DFT results

Q: What does HSE06@PBE give for ordered In₀.₆Al₀.₂Ga₀.₂As (Cm, No. 8) (+1% uniaxial strain along [010])?
A: The theoretical band gap E_g is 0.81 eV.

Task: estimate the PBE0 result for TiFeLiO₄ (C2, No. 5).
Answer: theoretical band gap E_g 3.92 eV

Task: estimate the HSE06@PBE result for m-zirconia.
Answer: theoretical band gap E_g 5.56 eV
In experiments on ZrO2 (P21/c), the band gap is 5.5 eV.

Task: estimate the HSEsol result for Sc2BN3 (P4/mmm).
Answer: theoretical band gap E_g 0.00 eV

Q: What does rev-vdW-DF2 give for ordered GaTe₀.₂₅Se₀.₅S₀.₂₅ (Cm, No. 8) (+2.4% biaxial strain in the (001) plane, other dimensions held)?
A: The theoretical band gap E_g is 0.56 eV.

Task: estimate the HSE06@PBE result for ordered Mg₀.₈Cd₀.₂O (Immm, No. 71).
Answer: theoretical band gap E_g 3.86 eV

Q: What does GGA-PBE give for Co₃Ir₂ (Immm, No. 71)?
A: The theoretical band gap E_g is 0.00 eV.

Q: What does GLLB-SC give for wurtzite-derived zinc silicon nitride (+2% biaxial strain in the (010) plane)?
A: The theoretical band gap E_g is 4.72 eV.

Task: estimate the GGA-PBE result for Al₈WTa₂Ti (Imm2, No. 44).
Answer: theoretical band gap E_g 0.00 eV

Task: estimate the GGA-PBE result for Ni3AgCu2Sn2 (Pmm2) (+3.6% biaxial strain in the (001) plane).
Answer: theoretical band gap E_g 0.00 eV

Task: estimate the GW (G0W0 from LDA) result for ordered W₀.₅Mo₀.₅S₂ (P-6m2, No. 187) (+3% biaxial strain in the (0001) plane).
Answer: theoretical band gap E_g 0.94 eV
Experimentally, unstrained W0.5Mo0.5S2 (alloy, P63/mmc) has a band gap of 1.4 eV (photoluminescence at ambient conditions).

Task: estimate the DFT-LDA result for Sn₆CuAg₅ (P-3m1, No. 164) (-1% biaxial strain in the (0001) plane).
Answer: theoretical band gap E_g 0.00 eV

Q: What does GGA-PBEsol give for B4 magnesium oxide (-0.8% uniaxial strain along [11-20])?
A: The theoretical band gap E_g is 3.41 eV.
Experimentally, unstrained MgO (rock salt, Fm-3m) has a band gap of 7.7 eV.

Q: What does DFT-LDA give for Co₃FeLi₄O₈ (R-3m, No. 166)?
A: The theoretical band gap E_g is 0.00 eV.

Task: estimate the GGA-PBE result for a sheet of Cd2PCl (+2.4% uniaxial strain in its plane, at right angles to a shortest lattice vector, other dimensions held) (remark: doubtful: the gap is so narrow that the bands may be crossed or inverted).
Answer: theoretical band gap E_g 0.02 eV

Task: estimate the optB88-vdW result for Pt₃S₂Se₄ (C2/m, No. 12) (-2.4% biaxial strain in the (001) plane) (remark: doubtful: it relaxed to a cell whose proportions differ from the given one's by over 8%).
Answer: theoretical band gap E_g 0.30 eV

Q: What does HSE06@PBE give for jadeite (NaAlSi2O6) (C2/c) (+1.5% biaxial strain in the (001) plane)?
A: The theoretical band gap E_g is 7.23 eV.

Q: What does GGA-PBEsol give for Au3TaS2Te2 (Cmm2) (-2.4% biaxial strain in the (010) plane)?
A: The theoretical band gap E_g is 0.62 eV.

Q: What does r2SCAN+D3(BJ) give for Rh₃YC (Pm-3m, No. 221) (+3% uniaxial strain along [111], other dimensions held)?
A: The theoretical band gap E_g is 0.00 eV.

Q: What does GGA-PBE give for tetragonal SrZrO3 (I4/mcm) (-0.8% uniaxial strain along [001])?
A: The theoretical band gap E_g is 3.65 eV.

Task: estimate the GW (G0W0 from PBE) result for hydrogen bromide phase III (Cmc2₁, No. 36).
Answer: theoretical band gap E_g 7.17 eV

Q: What does r²SCAN give for zinc tin nitride (R3m, No. 160) (on the lattice of ZnGeN2)?
A: The theoretical band gap E_g is 0.00 eV.

Task: estimate the PBE+D3(BJ) result for Bi₄P₃Cl₃ (C2/m, No. 12).
Answer: theoretical band gap E_g 0.00 eV

Q: What does PBE+D3(BJ) give for Ga₅AlN₆ (P-6m2, No. 187)?
A: The theoretical band gap E_g is 1.45 eV.

Task: estimate the r²SCAN result for InTi₂N MAX phase (-0.75% uniaxial strain along [11-20]).
Answer: theoretical band gap E_g 0.00 eV
Experimentally, unstrained InTi2N (Cr2AlC type, P63/mmc) has a band gap of 0 eV (a metal, no gap).

Task: estimate the GGA-PBEsol result for ordered Sn₀.₅Ge₀.₅O₂ (Pmmm, No. 47).
Answer: theoretical band gap E_g 0.34 eV

Q: What does r²SCAN give for ordered Cd₀.₂₅Hg₀.₂₅Zn₀.₅S (P3m1, No. 156)?
A: The theoretical band gap E_g is 1.20 eV.

Q: What does WC give for ordered GaP₀.₅As₀.₅ (P3m1, No. 156) (at 3 GPa)?
A: The theoretical band gap E_g is 0.91 eV.
In the lab, GaP0.5As0.5 (alloy, F-43m) at ambient pressure shows a band gap of 2.0 eV (300 K).

Task: estimate the r²SCAN result for CrNaF₃ (Cmcm, No. 63) (remark: doubtful: so small a gap may close between the k-points).
Answer: theoretical band gap E_g 0.07 eV

Q: What does HSE06@PBE give for PtHfS₄ (P2/m, No. 10)?
A: The theoretical band gap E_g is 1.26 eV.

Q: What does GGA-PBE give for LiPS3 (C2/m) (+2% uniaxial strain along [010], other dimensions held)?
A: The theoretical band gap E_g is 1.77 eV.

Q: What does GGA-PBE give for Co2Cd2N (Cmmm) (remark: not the ground state)?
A: The theoretical band gap E_g is 0.00 eV.